First-principles data

Crystal; Space group; Case; experimental value; Functional; Remark; Result
CuWO4; P21/c; -; CuWO4 (P-1): ordered moment 0.67 μB (for Cu); r2SCAN+U; the magnetic order is undecided; "largest local moment 0.76 μ_B; magnetization 0.13 T; energy of the lowest non-ferromagnetic order relative to the ferromagnetic state 0.0 meV per magnetic atom"
Tl3MoBrF5; Cm; wavelength: 193; -; HSE06 with independent particles, at long wavelengths; -; "long-wavelength refractive index (HSE06-IPA) 1.86; zero-frequency IPA birefringence from the HSE06 band structure 0.029"
CdTe2; #205; temperature: 300; -; Boltzmann equation in PET-MAD, on a structure that the potential relaxed and DFT didn't; -; "mean phonon thermal conductivity κph at 300 K from the Peierls-Boltzmann equation with a learned interatomic potential 0.69 W m⁻¹ K⁻¹; phonon thermal conductivity in the direction of highest conductivity at 300 K from Boltzmann transport calculations with an ML potential 0.69 W m⁻¹ K⁻¹; smallest eigenvalue of κ_lat (ML potential, phonon BTE, T = 300 K) 0.69 W m⁻¹ K⁻¹; κL,max/κL,min at 300 K (MLIP, BTE) 1.00; κL,avg (300 K, isotopically pure, BTE, MLIP) 0.69 W m⁻¹ K⁻¹; mode-averaged relative phonon linewidth ⟨Γ/ω⟩ (MLFF + BTE, 300 K) 7.31 %"
Th10Sn3O26 (100) surface; #13; -; -; DFT-r2SCAN; -; specific surface energy 1.8 J/m2
Sn2As5; #12; -; -; DFT-r2SCAN; -; enthalpy of formation 0.0 eV per atom
K2CaSi4; #59; -; -; DFT-HSE06; -; enthalpy of formation -0.1 eV per atom
ScAsS3; Pnma; -; -; r2SCAN+rVV10; -; net spin moment 0.0 μB per atom
TiO2; #227; -; TiO2 (phase not stated): formation enthalpy -944 kJ/mol, or -3.261 eV/atom (298 K); DFT-r2SCAN; -; enthalpy of formation -3.2 eV per atom
VW4Mo4; Fmmm; (133) surface; -; DFT-r2SCAN; -; work function 4.7 eV
ordered AgZnGe0.5Si0.5Te3; #4; -; -; DFT-r2SCAN; -; net spin moment 0.0 μB per atom
Tl3AsS3; R3m; (01-11) surface; -; r2SCAN+rVV10; -; specific surface energy 0.4 J/m2
Lu2W3O12; #32; -; -; r2SCANh; -; "computed smallest valence-to-conduction band separation at the same k-point 5.58 eV; theoretical density 6.62 g/cm^3; energy above the lowest-energy combination of other phases 18 meV per atom"
ordered Ta0.5Nb0.5O2; #12; -; -; Boltzmann equation in r2SCAN; -; "r2SCAN coherence fraction κC/(κP + κC) at 300 K 2.00 %; lattice thermal conductivity anisotropy ratio κ_max/κ_min at 300 K (BTE, r2SCAN) 1.65; lowest directional κL at 300 K (r2SCAN, phonon BTE) 8.97 W m⁻¹ K⁻¹; mean phonon Γ/ω (r2SCAN, 300 K) 1.1 %; mean κ_lat at T = 300 K obtained by solving the phonon Boltzmann equation with r2SCAN force constants 11.29 W m⁻¹ K⁻¹"
MgTeS3 (11-23) surface; #161; -; -; r2SCAN+rVV10; -; specific surface energy 0.5 J/m2
CdBe3Se4; #121; -; -; DFT-HSE06; -; computed band-gap energy 3.5 eV
LuCo2Si2; #129; -; -; DFT-r2SCAN; -; volume 14 Å3/atom
Li6BiTe2 (0001) surface; #164; -; -; r2SCAN+D4; -; work function 3.8 eV
Ba3BO4F; #140; -; -; DFT-r2SCAN; -; enthalpy of formation -3.1 eV per atom
BeSnSiO5; P21/m; -; -; DFT-r2SCAN; -; enthalpy of formation -2.4 eV per atom
Cs2MgSnCl6; #225; -; -; DFT-r2SCAN; -; "theoretical density 3.43 g/cm^3; energy above the lowest-energy combination of other phases 26 meV per atom; cohesive energy per atom 3.36 eV per atom"
Mg2As2Te2Se3; #164; temperature: 300; -; r2SCAN+rVV10; -; "maximum directional lattice thermal conductivity at 300 K from the Boltzmann transport equation with r2SCAN 1.98 W m⁻¹ K⁻¹; mean κ_lat at 300 K with no phonon–isotope scattering (r2SCAN phonon BTE) 1.53 W m⁻¹ K⁻¹; r2SCAN BTE 4ph share of heat-carrying phonon scattering at T = 300 K 9.7 %; phonon mean-free-path at a normalised accumulated thermal conductivity of 0.5 at 300 K (Peierls–Boltzmann equation, r²SCAN) 11.3 nm"
CdMnO3 (121) surface; #62; -; -; r2SCAN+U; -; specific surface energy 1.1 J/m2
RbKLiFeF6; F-43m; -; -; DFT-r2SCAN; -; "theoretical density 3.78 g/cm^3; energy above the lowest-energy combination of other phases 4 meV per atom; cohesive energy per atom 4.28 eV per atom"
3R-Ta2CS2; #166; -; -; vdW-DF-cx; -; volume 16 Å3/atom